Calculated properties

PBE predicts that a sheet of CuTe (cupric telluride) has an average DOS within approximately ±0.2 eV of the Fermi level of 0.354 states/eV per atom. LDA gives D022 vanadium trialuminide (+3.6% (001) biaxial strain) an average DOS within approximately ±0.2 eV of the Fermi level of 0.275 states/eV per atom, a mean Fermi velocity ⟨v_F⟩ of 1.872 10⁵ m/s, a strain energy per atom of 34.21 meV per atom and a mean in-plane stress σ_∥ (positive = tensile) of 10.05 GPa. PBE predicts that In₂NSb in R3m, rhombohedral (uniaxial strain ∥ [112̄0]: -1.5%) has an average DOS within approximately ±0.2 eV of the Fermi level of 0.316 states/eV per atom. PBE predicts that beta-Sn in I41/amd has an average DOS within approximately ±0.2 eV of the Fermi level of 0.466 states/eV per atom, a mean Fermi velocity ⟨v_F⟩ of 12.95 10⁵ m/s, a direction-averaged Drude plasma frequency of 9.269 eV, an ab-plane unscreened plasma frequency of 9.549 eV, a c-axis unscreened plasma energy of 8.682 eV and an orientation-averaged ρλ product of 8.261 10⁻¹⁶ Ω m². r²SCAN predicts that CuGaO₂ (copper(I) gallium oxide) in P4mm, tetragonal has an average DOS within approximately ±0.2 eV of the Fermi level of 0.350 states/eV per atom and a mean Fermi velocity ⟨v_F⟩ of 5.203 10⁵ m/s. LDA predicts that RhCu in P6̄m2, hexagonal has an average DOS within approximately ±0.2 eV of the Fermi level of 1.514 states/eV per atom, a mean Fermi velocity ⟨v_F⟩ of 2.557 10⁵ m/s, a near-E_F spin polarization of -5.81 % and a largest on-site spin moment of 0.141 μB. PBE gives HfTaC₂ in P4/mmm, tetragonal (pressure: 15 GPa) an average DOS within approximately ±0.2 eV of the Fermi level of 0.261 states/eV per atom. r²SCAN gives NbTiSe₃Te in P3m1, trigonal (-0.75% (0001) biaxial strain) (remark: doubtful: the average over energy may be far from the value at the Fermi level itself, and can even change the other way) an average DOS within approximately ±0.2 eV of the Fermi level of 0.771 states/eV per atom. PBEsol gives BaFe₂SnO₆ in R32, rhombohedral an average DOS within approximately ±0.2 eV of the Fermi level of 0.434 states/eV per atom, a near-E_F spin polarization of -47.38 % and a largest on-site spin moment of 2.716 μB. PBEsol predicts that GaSbPAs in R3m, rhombohedral (in the unit cell of GaAlPAs) has an average DOS within approximately ±0.2 eV of the Fermi level of 0.484 states/eV per atom and a mean Fermi velocity ⟨v_F⟩ of 7.853 10⁵ m/s. PBEsol gives ordered NiGe₀.₅Si₀.₅ in P2₁/m, monoclinic (-1% (001) biaxial strain) an average DOS within approximately ±0.2 eV of the Fermi level of 0.278 states/eV per atom and a mean in-plane stress σ_∥ (positive = tensile) of -2.933 GPa. SCAN gives KGaHg₂ in F4̄3m, cubic an average DOS within approximately ±0.2 eV of the Fermi level of 0.437 states/eV per atom and a mean Fermi velocity ⟨v_F⟩ of 8.490 10⁵ m/s. PBEsol gives Ti₃Pb in P6₃/mmc, hexagonal (+3.6% biaxial strain in (0001), no Poisson relaxation) an average DOS within approximately ±0.2 eV of the Fermi level of 1.298 states/eV per atom, a strain energy per atom of 32.89 meV per atom and a mean in-plane stress σ_∥ (positive = tensile) of 7.775 GPa. LDA gives L12 Pt₃Fe (remark: not the ground state) an average DOS within approximately ±0.2 eV of the Fermi level of 1.274 states/eV per atom, a mean Fermi velocity ⟨v_F⟩ of 2.988 10⁵ m/s, a near-E_F spin polarization of -38.30 % and a largest on-site spin moment of 3.044 μB. In experiments on it, the ordered moment is 3.3 μB (for Fe, in the phase with alternating ferromagnetic (110) sheets, on a bulk sample). PBE predicts that ordered Zr₀.₅Ti₀.₅Si₀.₅Ge₀.₅ in Pm, monoclinic (pressure: 6 GPa) has an average DOS within approximately ±0.2 eV of the Fermi level of 0.257 states/eV per atom. PBE predicts that Hg₂AsCl in P3m1, trigonal has an average DOS within approximately ±0.2 eV of the Fermi level of 0.175 states/eV per atom. LDA predicts that GeTiCSn in Pmm2 (-0.5% biaxial strain in the (001) plane) has an average DOS within approximately ±0.2 eV of the Fermi level of 0.591 states/eV per atom. r²SCAN gives CoNiSi₄ in P4/mmm, tetragonal (uniaxial strain ∥ [001]: +2%) an average DOS within approximately ±0.2 eV of the Fermi level of 0.189 states/eV per atom. LDA gives B₃AlAs₂Bi₂ in Cm, monoclinic an average DOS within approximately ±0.2 eV of the Fermi level of 0.192 states/eV per atom. PW91 gives HfIr2NiSi4 in Pm an average DOS within approximately ±0.2 eV of the Fermi level of 0.513 states/eV per atom. PBEsol predicts that TiNiSi₂ in P4/mmm, tetragonal (-0.75% (110) biaxial strain) has an average DOS within approximately ±0.2 eV of the Fermi level of 0.469 states/eV per atom, a mean Fermi velocity ⟨v_F⟩ of 4.108 10⁵ m/s, a strain energy per atom of 1.532 meV per atom and a mean in-plane stress σ_∥ (positive = tensile) of -2.482 GPa. LDA gives WTaGe₂Si₂ in P4mm, tetragonal an average DOS within approximately ±0.2 eV of the Fermi level of 0.245 states/eV per atom. LDA predicts that Zr₂W in Cmmm, orthorhombic has an average DOS within approximately ±0.2 eV of the Fermi level of 1.290 states/eV per atom. LDA gives NbW₂Mo₃ in C2/m, monoclinic (-1.6% (001) biaxial strain) an average DOS within approximately ±0.2 eV of the Fermi level of 0.479 states/eV per atom and a mean in-plane stress σ_∥ (positive = tensile) of -9.028 GPa. PBE predicts that Sr2TiZnO6 in P4/mmm has an average DOS within approximately ±0.2 eV of the Fermi level of 0.705 states/eV per atom. WC predicts that TaMoN₂ in P3̄m1, trigonal has an average DOS within approximately ±0.2 eV of the Fermi level of 0.388 states/eV per atom. PBE gives Y₂Mn₂N₃Cl₃ in P6̄m2, hexagonal an average DOS within approximately ±0.2 eV of the Fermi level of 0.189 states/eV per atom and a largest on-site spin moment of 3.695 μB. r²SCAN predicts that a sheet of TaWTe4 (+3% biaxial strain in its plane) has an average DOS within approximately ±0.2 eV of the Fermi level of 0.559 states/eV per atom. RPBE predicts that BaPtPb in P-6m2 has an average DOS within approximately ±0.2 eV of the Fermi level of 0.630 states/eV per atom and a mean Fermi velocity ⟨v_F⟩ of 5.543 10⁵ m/s. PBE gives WGeSi in I4mm (-0.75% biaxial strain in the (001) plane) an average DOS within approximately ±0.2 eV of the Fermi level of 0.187 states/eV per atom, a mean Fermi velocity ⟨v_F⟩ of 4.770 10⁵ m/s, a strain energy per atom of 2.277 meV per atom and a mean in-plane stress σ_∥ (positive = tensile) of -3.417 GPa. PBE gives CoCu in P3m1, trigonal (+1.5% biaxial strain in (0001), no Poisson relaxation) an average DOS within approximately ±0.2 eV of the Fermi level of 0.710 states/eV per atom, a near-E_F spin polarization of -54.05 %, a largest on-site spin moment of 1.669 μB, a strain energy per atom of 6.357 meV per atom and a mean in-plane stress σ_∥ (positive = tensile) of 5.860 GPa. MS2 gives LiRhZn₂ in Fm3̄m, cubic an average DOS within approximately ±0.2 eV of the Fermi level of 0.313 states/eV per atom and a mean Fermi velocity ⟨v_F⟩ of 8.666 10⁵ m/s.